CrFe₃Bi₄O₁₂ (P1, #1) by r2SCAN → maximum atomic magnetic moment μ_max 3.78 μ_B, μ_0M_s 0.09 T, magnetic energy difference ΔE = E_other − EFM (lowest-energy other order) -164 meV per magnetic atom
MgNaRbSb (P4/nmm, #129) by r2SCAN → polarization contrast in reflectance at 555 nm 35 points
V₃Bi₂Cs₃O₁₂ (R3c, #161), (101̄4) surface plane by r2SCAN → E_surf 0.19 J/m2
Au₄Hf (I4/m, #87) by PBEsol → calculated electronic band gap 0.00 eV
Fe₂Cu₂Y₄Sr₂O₁₃ (C2/c, #15) by r2SCAN+U → G 70 GPa, elastic modulus (E) 180 GPa
CuBaSi₂O₆ (I4/mmm, #139) by r2SCAN+U → atomic volume 13.9 Å3/atom; vs lab value: CuBaSi2O6 (I41/acd): volume = 13.86 Å³/atom (diffraction)
Te2Se (P21/c) by r2SCAN → bulk modulus 13 GPa
Sc₂PbO₄ (Pnma, #62) by HSE06, on the structure from B3LYP, of the electrons alone, at long wavelengths → n (HSE06) 2.279, birefringence Δn calculated with HSE06 0.108
Pa₂Se (P4/nmm, #129) by r2SCAN (remark: the magnetic order is undecided) → maximum atomic magnetic moment μ_max 0.59 μ_B, μ_0M_s 0.00 T, magnitude of the spin polarization at the Fermi level 0.00 %, magnetic energy difference ΔE = E_other − EFM (lowest-energy other order) -4 meV per magnetic atom
PtRh₃Y₃LaSbTe₃ (R3m, #160) by AMSET without the carriers' screening of phonons (r2SCAN's bands fitted to HSE06's, with spin-orbit coupling) → fraction of hole scattering due to polar phonons in the pure crystal at 600 K 96 %, thermoelectric power factor (PF) anisotropy ratio, best/worst axis, with hole doping optimized for the best axis (AMSET, T = 600 K) 1.1, doping-optimised p-type AMSET power factor along the most favourable axis at 600 K 33.6 μW/(cm K²), AMSET electrical conductivity at 600 K for a hole concentration of 10¹⁹ cm⁻³ 315 S/cm, hole drift mobility μ computed using AMSET at a carrier density of 10¹⁹ cm⁻³ and 600 K 197 cm² V⁻¹ s⁻¹
Cu3Au3Ta2Se8 (R3m) by HSE06 → calculated electronic band gap 1.80 eV
Tl₂Si₂O₅ (P6₃/mmc, #194) by G0W0 from r2SCAN (with r2SCAN's spin-orbit coupling added) → calculated lowest direct G₀W₀ quasiparticle gap including SOC 5.43 eV, calculated offset of the smallest direct gap above the band gap in G0W0 with SOC 0.03 eV
InY₂N₃ (Immm, #71) by r2SCAN → bulk modulus 170 GPa
Ti₃CaN₄ (P6₃/mmc, #194) by r2SCAN → width of the energy window where the principal components of Re ε differ in sign 0.00 eV, CIELAB chroma 11, L* value 59, CIELAB a* 9, colour coordinate b* -6, lowest principal plasma energy 2.18 eV
La₆Sr₂₁O₂₆ (Immm, #71) by r2SCAN → volumetric mass density 5.52 g/cm³, energy above the lowest-energy combination of other phases 71 meV/atom, cohesion energy 5.43 eV atom⁻¹, D(EF) 0.21 per eV per atom
SnZnBaAs (I4/mmm, #139) by r2SCAN+rVV10 → enthalpy of formation -0.71 eV atom⁻¹